Calculated properties

| formula | symmetry | system | method | remark | result | measured |
|---|---|---|---|---|---|---|
| ScBi₂AlO₆ | #187 | - | DFT-LDA | - | ΔHf -2.29 eV per atom | - |
| HfZrTiSiO₈ | #3 | - | DFT (PBEsol) | doubtful | hole eff. mass (directional harmonic avg.) 2.881 m_0 | - |
| ordered Ga₀.₅Al₀.₅As | #26 | - | PBE+D3 | - | theoretical VBM–CBM gap 0.96 eV | - |
| GaSe (gallium monoselenide) | #140 | - | DFT (r2SCAN) | - | unit-cell edge length a 7.792 angstrom; lattice parameter c 6.266 angstrom; volumetric mass density 5.192 g cm⁻³; average nearest-neighbour interatomic distance 2.605 angstrom; minimum first-shell distance around Ga 2.429 angstrom; largest Ga–ligand distance in the first coordination shell 3.294 angstrom | GaSe (phase not stated): density 5.03 g/cm³ (298 K) |
| HfWN₂ | #156 | - | DFT (PBE) | doubtful | mean distance between the hafnium site and the 4 closest atoms 2.070 angstrom | - |
| AlYO₃ | #156 | +1% (0001) biaxial strain | DFT (PBEsol) | - | theoretical VBM–CBM gap 2.79 eV | - |
| LiSbCr₄O₈ | #44 | - | DFT (r2SCAN) | - | maximum local spin moment 2.810 Bohr magnetons | - |
| β′-NbRu | - | under 20 GPa pressure | DFT (PBEsol) | - | theoretical VBM–CBM gap 0.00 eV | - |
| Cd₃ZnSn₂O₈ | #6 | - | DFT (PBE) | - | hole eff. mass (directional harmonic avg.) 2.464 m_0 | - |
| Sr4ZrTi3O12 | Pmmm | at 2 GPa | DFT (PBEsol) | - | hole eff. mass (directional harmonic avg.) 1.250 m_0 | - |
| MoVS₂Se₂ | #156 | -2.4% (0001) biaxial strain | PBE+D3(BJ) | doubtful: the average over energy may be far from the value at the Fermi level itself, and can even change the other way | density of states within about 0.2 eV of the Fermi energy 0.311 states/eV per atom; spin polarization ratio near the Fermi energy -17.15 % | - |
| AuCuV2Se4 | P-6m2 | on the lattice of AuCuV2S4 | DFT (PBE) | - | density of states within about 0.2 eV of the Fermi energy 0.381 states/eV per atom | - |
| Ba2OsInO6 | Fm-3m | - | DFT (r2SCAN) | not the ground state | Hill-averaged Poisson ratio 0.272; longitudinal acoustic velocity (polycrystalline average) 5.868 km s⁻¹; transverse wave speed cT in a polycrystalline solid 3.283 km s⁻¹; Debye temperature derived from elastic moduli 451.8 K | - |
| Na₉Sn₄ | #63 | +2% (001) biaxial strain | DFT (r2SCAN) | - | V/N 29.0 A^3/atom | unstrained Na9Sn4 (Cmcm): volume 28.99 Å³/atom (diffraction) |
| Cd₂VAsO₇ | #12 | C2/m configuration, 100% heteroatomic pairs | PBEsol+U | - | hole eff. mass (directional harmonic avg.) 2.027 m_0 | - |
| InGaSSe | #160 | - | r2SCAN+D3(BJ) | - | effective mass of electrons 0.16 m_0 | - |
| ordered AlP₀.₂₅As₀.₇₅ | #8 | - | SevenNet-l3i5 (machine-learned potential) | - | B0 71 GPa | - |
| CrFeB8 | P2/m | - | SCAN | doubtful: it includes the strain energy of another functional's geometry | ΔHf -0.20 eV per atom | - |
| Sr₂HfTiO₆ | #12 | - | DFT-LDA | - | lowest optical phonon frequency at Γ (imaginary shown as negative) 52.90 cm^-1 | - |
| BAs (boron monoarsenide) | #187 | - | rev-vdW-DF2 | without LO-TO splitting | maximum zone-center phonon frequency (no LO-TO splitting) 823 cm^-1 | BAs (zinc blende, F-43m): highest zone-centre phonon 698 cm⁻¹ (single crystal, 294 K, Raman spectroscopy) |
| SnGe₄Si₇ | #8 | - | GFN1-xTB (tight binding) | - | Hill-averaged shear modulus GH 35.89 GPa; Young's modulus E in the Hill approximation 93.31 GPa; Hill-averaged Poisson ratio 0.300; theoretical Vickers hardness (Hv, empirical model) 5.419 GPa; longitudinal acoustic velocity (polycrystalline average) 5.924 km s⁻¹; transverse wave speed cT in a polycrystalline solid 3.167 km s⁻¹ | - |
| HfRuN₂ | #156 | - | DFT (PBEsol) | - | volumetric mass density 11.31 g cm⁻³; unit-cell edge length a 3.139 angstrom; lattice parameter c 5.290 angstrom | - |
| Fe₂PtCo | #47 | - | DFT (PBE) | - | net magnetic moment μ 1.82 μ_B/atom | - |
| LiPd2Mg | Fm-3m | - | DFT (r2SCAN) | - | theoretical VBM–CBM gap 0.00 eV | - |